Simulation summary

ordered InSe₀.₇₅S₀.₂₅ (P3m1, #156) was studied in PBEsol+D3(BJ), where its formation energy per atom equals -0.50 eV/atom.

K₄OI₂ (I4/mmm, #139) (ε_biax = +2% in the (100) plane) was studied in r2SCAN, where its calculated Eg equals 1.61 eV.

Within Stillinger-Weber (force field), CdZn₅S₆ (cadmium zinc sulfide) (R3m, #160) (+1% uniaxial strain parallel to [0001]) is found to have a mean atomic volume of 20.6 Å³/atom.

In₂GaNAs₂ (P3m1, #156) was studied in LDA, where its density of states N(E) averaged over approximately EF ± 0.4 eV equals 0.120 states/eV per atom.

Within vdW-DF2, BiCrS₂Br₂ (Pmm2, #25) (+2.4% uniaxial strain parallel to [010]) is found to have a density of states N(E) averaged over approximately EF ± 0.2 eV of 0.248 states/eV per atom, a spin polarization near the Fermi level of 98.76 % and a largest atomic spin magnetic moment of 3.209 μB.

LiSrZrNbO₆ (F4̄3m, #216) was studied in PBEsol, where its average electron effective mass equals 0.47 m_0.

Within PET-OMat-S (machine-learned potential), L10 NiCu (ε_biax = -0.8% in the (001) plane) is found to have an E(ε) − E(0) of 0.746 meV per atom and an average in-plane normal stress (+ tensile, − compressive) of -1.379 GPa.

chlorargyrite (AgCl) was studied in r2SCAN, where its lattice parameter along the a axis equals 5.542 angstrom, its D_calc equals 5.593 g/cc and its average nearest-neighbour interatomic distance equals 2.771 angstrom. In the lab, AgCl (Fm-3m) shows a = 5.549 Å (chlorargyrite) and a density of 5.56 g/cm³ (face centered cubic).

Within PBE, ordered ZnSe₀.₅Te₀.₅ (R3m, #160) is found to have a calculated smallest direct gap of 0.477 eV. In the lab, ZnSe0.5Te0.5 (alloy, F-43m) shows a band gap of 2.12 eV.

LaCuOS (P4/nmm, #129) (-1.5% uniaxial strain parallel to [110]) was studied in PBEsol (remark: without LO-TO splitting), where its highest phonon wavenumber at q = 0 (without LO–TO splitting) equals 480 cm⁻¹.

Within PBE, 3C-SiC (ε_biax = -0.5% in the (001) plane) is found to have a lowest optical-branch frequency at the BZ center (negative for an imaginary mode) of 780.3 cm⁻¹, a direction-averaged optical dielectric constant of 6.985, an isotropically averaged refractive index n(λ → ∞) of 2.643 and an optical anisotropy Δn (ne − no) of 0.008. In experiments on unstrained SiC (3C, zincblende, F-43m), the refractive index is 2.7 (298 K). In experiments on unstrained SiC (6-layer polytype, P63mc), the size of the birefringence is 0.043 (at 589 nm, Thibault's sodium-light value). In experiments on unstrained SiC (F-43m), the electronic permittivity is 6.52.

ordered HfS₁.₂Se₀.₈ (P3m1, #156) was studied in PET-MAD-S 1.6+D3(BJ) (machine-learned potential), where its mean atomic volume equals 23.4 Å³/atom.

the Co-Au-In compound Co₂AuIn₂ (P3m1, #156) was studied in PET-OMat-S (machine-learned potential), where its arithmetic mean of the Voigt and Reuss shear moduli equals 38.33 GPa, its isotropic Young's modulus in the Voigt–Reuss–Hill (VRH) scheme equals 101.9 GPa, its elastic stiffness coefficient c11 equals 145.0 GPa, its elastic stiffness coefficient c12 equals 83.55 GPa, its elastic stiffness coefficient c13 equals 55.91 GPa and its elastic stiffness coefficient c33 equals 215.7 GPa.

the Fe-Co-Pd compound Fe₅Co₄Pd (P4/mmm, #123) was studied in SevenNet-0 (machine-learned potential) (remark: doubtful: it relaxed to a cell whose proportions differ from the given one's by over 8%; without LO-TO splitting), where its highest phonon wavenumber at q = 0 (without LO–TO splitting) equals 253 cm⁻¹.

In2S3 (I41/amd) (-1.5% biaxial strain in the (001) plane, other dimensions held) was studied in LDA, where its average electron effective mass equals 0.16 m_0.

Within r2SCAN, Cd₄SnS₃Te₂ (I4mm, #107) is found to have a mean atomic volume of 24.7 Å³/atom.

Hf₂TiVO₈ (hafnium titanium vanadium oxide) (P2/m, #10) was studied in WC (remark: doubtful: it includes the strain energy of another functional's geometry), where its formation energy per atom equals -3.05 eV/atom.

alpha′-Ag₃In was studied in PBE, where its D_calc equals 9.582 g/cc, its average nearest-neighbour interatomic distance equals 2.995 angstrom, its lattice parameter along the a axis equals 4.235 angstrom and its closest interatomic contact involving silver equals 2.995 angstrom. As measured, it has a = 4.144 Å (diffraction).

Within GW (G0W0@PBE), cubic SrF₂ (Fm3̄m, #225) (ε_biax = -1.6% in the (110) plane) is found to have a calculated smallest direct gap of 10.35 eV.

Within PBEsol, ErVO₃ (erbium vanadium oxide) (Pm3̄m, #221) (remark: doubtful) is found to have a total magnetic moment per atom of 0.47 μ_B/atom.

Within AM05, SrMg₂N₂ (strontium magnesium nitride) (P4mm, #99) (uniaxial strain ∥ [100]: -1.5%, transverse dimensions constant) is found to have a reciprocal of the direction-averaged inverse hole effective mass of 1.104 m_0, an E(ε) − E(0) of 2.048 meV per atom and a uniaxial stress σ (positive in tension) of -2.763 GPa.

the Fe-Cu-Al compound Fe₂CuAl (Pmmm, #47) was studied in PBEsol, where its total magnetic moment per atom equals 1.12 μ_B/atom. When Fe2CuAl (F-43m) is measured, the saturation moment per atom is 0.825 μB (polycrystal, 5 K, SQUID magnetometry at 5 T).

Within PBE, BaSrHf2O6 (P4/mmm) (remark: without LO-TO splitting) is found to have a highest phonon wavenumber at q = 0 (without LO–TO splitting) of 752 cm⁻¹.

Within PBEsol, a sheet of InGaS2 (on the lattice of InGaSe2) (remark: doubtful) is found to have an ionisation energy of 6.20 eV.